First-principles data

1. halite (sodium chloride): DFT-HSE06 calculated smallest direct gap 6.56 eV, calculated electronic band gap Eg with SOC included 6.52 eV; vs observed: band gap 8.5 eV (rock-salt, approximate), band gap 8.97 eV
2. Be2TeSe (P-4m2): DFT-HSE06 calculated smallest direct gap 2.62 eV, calculated electronic band gap Eg with SOC included 2.36 eV, calculated Eg^dir (with SOC) 2.36 eV
3. cubic Sr₂CaTeO₆ (#225): DFT-HSE06 calculated smallest direct gap 5.32 eV, calculated electronic band gap Eg with SOC included 5.32 eV, calculated Eg^dir (with SOC) 5.32 eV; vs observed: Sr2CaTeO6 (monoclinic double perovskite, P21/c): band gap 3.75 eV (ceramic, UV-vis diffuse reflectance)
4. triclinic C₃₂H₃₀Ag₂N₄O₈ (#2): DFT-HSE06 calculated smallest direct gap 2.78 eV, calculated electronic band gap Eg with SOC included 2.73 eV
5. orthorhombic RbTlMgF₆ (#74): DFT-r2SCAN calculated smallest direct gap 3.84 eV, calculated electronic band gap Eg with SOC included 3.71 eV
6. orthorhombic Rb₂Be₃Se₄ (#72): DFT-HSE06 calculated smallest direct gap 3.90 eV, calculated electronic band gap Eg with SOC included 3.75 eV, calculated Eg^dir (with SOC) 3.81 eV
7. monoclinic Rb₂TcI₂Br₄ (#12): DFT-HSE06 calculated smallest direct gap 2.31 eV
8. monoclinic CsCdPdBr₆ (#5): DFT-HSE06 calculated smallest direct gap 1.60 eV
9. triclinic C₉H₁₄CdKN₃O₁₀ (#2): DFT-HSE06 calculated smallest direct gap 6.32 eV, calculated electronic band gap Eg with SOC included 6.29 eV
10. Sr5Sb4 (Cmce): DFT-HSE06 calculated smallest direct gap 0.98 eV, calculated electronic band gap Eg with SOC included 0.55 eV, calculated Eg^dir (with SOC) 0.89 eV
11. TlTm2CuS4 (Cmcm): DFT-HSE06 (remark: 4f levels left out) calculated smallest direct gap 2.18 eV, calculated electronic band gap Eg with SOC included 1.72 eV, calculated Eg^dir (with SOC) 2.16 eV
12. monoclinic Y₆C₃TeS₂ (#12): DFT-HSE06 calculated smallest direct gap 0.42 eV, calculated electronic band gap Eg with SOC included 0.10 eV, calculated Eg^dir (with SOC) 0.38 eV